Computed values

Formula & Symmetry & System & observed & Functional & Remark & Result \\
\hline
GaAgSe$_2$O$_8$ & C2/m & - & - & HLE16 & - & average high-frequency dielectric constant 2.897; static refractive index n(0) averaged over directions 1.702 \\
Al$_3$GaYN$_5$ & Imm2 & - & - & HSE06 & - & theoretical band gap 3.22 eV \\
In$_3$Nb$_5$ & Cmmm & - & - & PBEsol & - & V/N 18.6 Å³/atom \\
CsZnI3 & Cmc21 & - & - & HSE06 & - & theoretical lowest direct bandgap 4.187 eV \\
AgCuIn2Te4 & I-4 & under 1 GPa & - & r²SCAN+SOC & - & theoretical lowest direct bandgap 0.304 eV \\
Ni$_2$FeMgC & P4/mmm & - & - & MACE-MPA-0 (machine-learned potential) & without LO-TO splitting & highest Γ-point phonon frequency 545 cm⁻¹ \\
ReWS$_4$ & P$\bar{6}$m2 & - & - & r²SCAN+D3(BJ) & - & D(E) averaged from about 0.2 eV below to about 0.2 eV above E$_F$ 0.580 states/eV per atom \\
RhCu2 & Fd-3m & - & - & HSE12s & - & magnetic moment per atom 0.32 μB/atom \\
lithium thiogallate & I$\bar{4}$2d & - & LiGaS2 (Pna21): optical gap = 4.02 eV (at 80 K, from a Tauc plot of absorption, on a single crystal) & optB88-vdW & - & theoretical band gap 2.74 eV \\
GaInNAs & R3m & (0001)-plane biaxial strain: -2% & - & PBEsol & - & direction-averaged in-plane stress σ$_{ip}$ (positive for tension) -3.082 GPa \\
Mg$_2$CdS$_2$O & Cm & - & - & r2SCAN & - & heat of formation -1.60 eV per atom \\
Ti$_2$K$_2$F$_4$BrCl$_3$ & I4mm & - & - & SevenNet-0 (machine-learned potential) & - & modulus of rigidity (Hill average) 19.75 GPa; E$_{VRH}$ 51.23 GPa; maximum zone-centre vibrational frequency of the computational cell 421.4 cm⁻¹; alloy formation enthalpy from the P4/mmm parent compounds KTiF$_2$Cl$_2$ and KTiF$_2$Br$_2$ 0.068 meV atom⁻¹; Poisson's ratio (Hill) 0.296; polycrystalline longitudinal sound velocity 5.011 km s⁻¹ \\
VTiC & P2$_1$/m & - & - & PBEsol & - & lowest ω$_{opt}$(Γ) (< 0 if imaginary) 220.5 cm⁻¹ \\
AlAuNiZr & P$\bar{6}$m2 & - & - & PBEsol & without LO-TO splitting & highest Γ-point phonon frequency 327 cm⁻¹ \\
Cu$_2$LiSbS$_4$ & I$\bar{4}$ & - & - & PBEsol & - & modulus of rigidity (Hill average) 23.10 GPa; E$_{VRH}$ 61.37 GPa; elastic stiffness coefficient c$_{11}$ 78.93 GPa; elastic stiffness coefficient c$_{12}$ 51.47 GPa; elastic stiffness coefficient c$_{13}$ 49.23 GPa; elastic stiffness coefficient c$_{33}$ 77.99 GPa \\
Al$_3$Ag$_4$ & Immm & (001)-plane biaxial strain: -1% & - & vdW-DF-cx & - & D(E) averaged from about 0.2 eV below to about 0.2 eV above E$_F$ 0.255 states/eV per atom \\
Ga$_2$Ni$_4$HfY & P$\bar{6}$m2 & - & - & HISS+SOC & - & D(E) averaged from about 0.2 eV below to about 0.2 eV above E$_F$ 0.500 states/eV per atom \\
Ag2B2SeTe3 & C2 & - & - & r²SCAN0 & - & theoretical band gap 2.60 eV \\
Cu$_2$AsTe & P$\bar{6}$m2 & keeping the Pd$_2$AsTe lattice & - & SCAN & - & D(E) averaged from about 0.2 eV below to about 0.2 eV above E$_F$ 0.530 states/eV per atom; ⟨v$_F$⟩ 7.198 10⁵ m/s \\
Bi$_2$LaO$_4$Br & P4/mmm & uniaxially strained by -0.8% along [100] & - & PBEsol & - & lowest ω$_{opt}$(Γ) (< 0 if imaginary) 52.88 cm⁻¹; average high-frequency dielectric constant 6.194; static refractive index n(0) averaged over directions 2.489 \\
Pd$_2$VAl & P4/mmm & - & - & PET-OMAD-S (machine-learned potential) & - & lowest ω$_{opt}$(Γ) (< 0 if imaginary) 107.7 cm⁻¹ \\
K2GeBr4 & C2/m & +0.5% biaxial strain in the (001) plane & - & r2SCAN & - & strain-induced change in total energy 0.144 meV atom⁻¹; direction-averaged in-plane stress σ$_{ip}$ (positive for tension) 0.145 GPa \\
YMg$_5$ & Cmmm & - & - & HSE12s & without LO-TO splitting & highest Γ-point phonon frequency 237 cm⁻¹ \\
ZnAgCa$_2$ & P4/mmm & - & - & HSEsol & - & V/N 24.8 Å³/atom \\